Crystal & Symmetry & Case & Theory & Remark & Result & experiment \\
\hline
IrPt7Si8 & Pm & +3% biaxial strain in the (100) plane & MACE-MPA-0 (machine-learned potential) & - & cell volume per atom 15.7 Å³/atom & - \\
bcc Fe & - & - & MACE-MPA-0 (machine-learned potential) & - & Hill shear modulus 98.90 GPa; VRH-averaged elastic modulus E 255.5 GPa; c$_{11}$ 292.3 GPa; c$_{12}$ 160.6 GPa; c$_{44}$ 129.8 GPa; ν$_{VRH}$ 0.292 & shear modulus 82 GPa (polycrystal, electrolytic), Young's modulus 205 GPa (polycrystal, mean of compiled measurements), C11 237 GPa (α, bcc, single crystal, 298 K), C12 135 GPa (α, single crystal, 298 K), C44 116.5 GPa (single crystal, 298 K, adiabatic), Poisson's ratio 0.29 (polycrystal, 295 K) \\
Sc$_{3}$Y$_{2}$N$_{5}$ & #12 & +3% biaxial strain in (100), no Poisson relaxation & PET-MAD-S 1.6+D3(BJ) (machine-learned potential) & - & E$_{strain}$ 28.20 meV/atom; avg. in-plane stress (+ = tension) 11.23 GPa & - \\
Ti & Fm-3m & - & PBEsol & - & isotropic aggregate V$_{P}$ 5.867 km/s; S-wave velocity of the polycrystalline material 2.792 km/s; elastic Debye temperature θ$_{D}$ 365.9 K & Ti (P63/mmc): longitudinal speed of sound 6260 m/s, or 6.26 km/s (293 K); Ti (hcp, P63/mmc): Debye temperature 420 K (determined near 4 K); Ti (phase not stated): transverse speed of sound 3125 m/s (polycrystal, 293 K, isotropic, unbounded solid) \\
Hg$_{2}$SSe & #115 & in the unit cell of Cd$_{2}$SSe & SevenNet-0 (machine-learned potential) & - & c$_{44}$ 5.72 GPa; ν$_{VRH}$ 0.435; isotropic aggregate V$_{P}$ 2.837 km/s; S-wave velocity of the polycrystalline material 0.963 km/s; elastic Debye temperature θ$_{D}$ 107.3 K & - \\
AlLiCs$_{2}$I$_{6}$ & #123 & - & PET-OMAD-S (machine-learned potential) & - & B$_{0}$ 14 GPa & - \\
TiCaB$_{4}$C$_{4}$ & #83 & biaxially strained by -1% in the (001) plane & PBEsol & - & a 5.229 Å; cell parameter along the c axis 3.254 Å; volumetric mass density 3.345 g/cm3; mean NN distance 1.699 Å; minimum first-shell coordination distance d$_{min}$ of C 1.488 Å; d$_{max}$ from C to its first coordination shell 1.608 Å & - \\
CdSe & #216 & in the unit cell of CdS & PET-OMAD-S+D3(BJ) (machine-learned potential) & without LO-TO splitting & top zone-centre optical mode 220 cm^-1 & unstrained CdSe (zincblende, F-43m): zone-centre TO phonon 169 cm⁻¹ (300 K) \\
WMo2VSe8 & P-6m2 & +1.5% biaxial strain in the (0001) plane, other dimensions held & PBE & - & electronic density of states near the Fermi level (within about 0.4 eV) 0.147 states/eV per atom; spin polarisation near the Fermi level -27.77 %; max. atomic spin moment m$_{s}$ 1.173 Bohr magnetons & - \\
FePb$_{2}$N$_{2}$ & #139 & - & rev-vdW-DF2 & - & formation energy 0.60 eV atom⁻¹ & - \\
Hg$_{4}$PbSe$_{5}$ & #44 & - & LDA & - & formation energy -0.18 eV atom⁻¹ & - \\
PbLi$_{2}$SiO$_{4}$ & #47 & - & PBE+D3 & doubtful: it includes the strain energy of another functional's geometry & formation energy -1.74 eV atom⁻¹ & - \\